When In3P2Sb (space group Imm2) is calculated with PBE+D3(BJ), the minimum optical phonon frequency ω_min at the Γ point (imaginary modes negative) is 44.05 cm-1.
We ran BLYP on wurtzite AlP (space group P63mc) (-2% uniaxial strain along [1-100]) and found that its minimum optical phonon frequency ω_min at the Γ point (imaginary modes negative) is 112.8 cm-1.
When zincblende zinc(II) sulfide (under uniaxial strain of +2% in the [111] direction, other dimensions fixed) is calculated with PBEsol, the minimum optical phonon frequency ω_min at the Γ point (imaginary modes negative) is 266.4 cm-1, the average electronic part of the relative permittivity is 6.081 and the direction-averaged n(0) is 2.466. As measured, unstrained ZnS (zincblende, F-43m) has an electronic permittivity of 5.07 and a refractive index of 2.37 (average index).
When B2NP (space group P-6m2) is calculated with PBE+D3(BJ) (remark: without LO-TO splitting), the highest Γ-point phonon frequency is 1346 cm-1.
We ran PBE on HfSi2O6 (space group C222) and found that its calculated electronic band gap is 5.00 eV.
When intermetallic MnPtGa (space group F-43m) is calculated with PBEsol (remark: not the ground state), the net magnetization is 1.24 Bohr magnetons per atom. Experiment gives it a saturation moment per atom of 1.06 μB (C1_b half-Heusler).
We ran vdW-DF-cx on quartz (silicon dioxide) (space group P3121) (under biaxial strain of -1.5% in the (0001) plane) (remark: without LO-TO splitting) and found that its highest Γ-point phonon frequency is 1090 cm-1. Experiment gives unstrained SiO2 (P3221) a highest zone-centre phonon of 1157 cm⁻¹ (1.5 K, infrared reflectivity fit).
We ran HSE06@PBE on Si3N2O3 (space group Cmc21) and found that its calculated electronic band gap is 4.70 eV.
When InGa2PSb2 (space group I-4m2) is calculated with PBE (remark: doubtful: it includes the strain energy of another functional's geometry), the E_form is -0.14 eV per atom.
We ran PET-MAD-S 1.6 (machine-learned potential) on InB2P3 (space group R3) and found that its E_form is -0.02 eV per atom.
We ran LDA+U on NiSiBr6 (space group P4/mmm) (remark: doubtful) and found that its net magnetization is 0.21 Bohr magnetons per atom.
When InGaSb2 (indium gallium antimonide) (space group P3m1) is calculated with r2SCAN, the volume per atom is 32.1 Å3/atom.
We ran LDA on TiSn2PtS8 (titanium tin platinum sulfide) (space group P2/m) (uniaxial strain ε = -2.25% along [100]) and found that its density of states N(E) averaged over approximately E_F ± 0.4 eV is 0.183 states/eV per atom.
We ran GFN1-xTB (tight binding) on NbMo3S8 (niobium molybdenum sulfide) (space group P-6m2) (remark: doubtful: it relaxed to a cell whose proportions differ from the given one's by over 8%) and found that its volume per atom is 17.4 Å3/atom.
When Pb2TiTaO6 (lead titanium tantalum oxide) (space group P4/mmm) (uniaxial strain ε = -0.8% along [110]) is calculated with LDA (remark: doubtful), the largest local spin magnetic moment μ_spin is 0.000 μB.
When SnSi2GeO8 (space group C2) (uniaxial strain ε = +1.2% along [010]) is calculated with PBEsol, the minimum optical phonon frequency ω_min at the Γ point (imaginary modes negative) is 63.73 cm-1.
We ran EAM (force field) on Pt3Pd5 (space group Cmm2) and found that its G_Hill is 63.12 GPa and its VRH Young's modulus is 175.0 GPa.
We ran PBE on intermetallic Sr2Hf2Pb2Bi (space group Cc) (shear strain of +3% between the [001] and [010] directions) and found that its ⟨d_NN⟩ is 3.056 Å, its shortest Bi–neighbor distance in the first coordination shell is 3.006 Å and its maximum distance from Bi to its first-shell neighbors is 3.419 Å.
When Sn2S2SeTe (space group P3m1) (-1% biaxial strain in the (0001) plane) is calculated with RPBE+D3, the density of states N(E) averaged over approximately E_F ± 0.2 eV is 0.241 states/eV per atom.
We ran PBE+D3(BJ) on W2Nb2Se7Te (space group P3m1) and found that its density of states N(E) averaged over approximately E_F ± 0.4 eV is 0.420 states/eV per atom.
We ran HSE06 on Mo4SSeTe6 (space group Pm) and found that its calculated electronic band gap is 0.86 eV.
When BVCSi (space group R3m) is calculated with PBE+D3(BJ), the density of states N(E) averaged over approximately E_F ± 0.2 eV is 0.428 states/eV per atom and the mean carrier speed at the Fermi energy is 3.462 10⁵ m/s.
We ran PBE on Ga2AlAs3 (space group R3) and found that its E_form is -0.38 eV per atom.
When a sheet of InAl2GaSe6 is calculated with HSE06, the calculated electronic band gap is 1.18 eV.
When Al3PAs2 (space group I-4m2) (under uniaxial strain of +3.6% in the [001] direction, other dimensions fixed) is calculated with LDA, the calculated E_g^dir is 1.555 eV.
When ferroelectric orthorhombic hafnium dioxide is calculated with PET-OMat-S (machine-learned potential), the volume per atom is 11.2 Å3/atom. Experimentally, HfO2 (P21/c) has a volume of 11.53 Å³/atom (diffraction).
We ran optB88-vdW on SrCaAsI (space group Pmm2) (under biaxial strain of +1% in the (001) plane) and found that its calculated electronic band gap is 0.58 eV.
We ran PBEsol on SnC (tin carbide) (space group P63mc) and found that its volume per atom is 15.9 Å3/atom.
We ran PBE on a two-dimensional structure of GeBiSbS4 and found that its ⟨d_NN⟩ is 2.685 Å, its thickness excluding van der Waals radii is 10.18 Å, its a is 3.922 Å and its mean first-shell distance ⟨R⟩ for the S site is 2.846 Å.
We ran RPBE on intermetallic CaMg2Bi2 (space group P-3m1) and found that its θ_D from elastic constants is 210.6 K.
We ran PBE on Cu3GeTe (space group Pmmm) and found that its E_form is 0.33 eV per atom.
We ran PBEsol on VMoN2 (vanadium molybdenum nitride) (space group P-3m1) (under biaxial strain of +3% in the (0001) plane) and found that its perpendicular strain ε_⊥ along the (0001) normal is -1.399 %.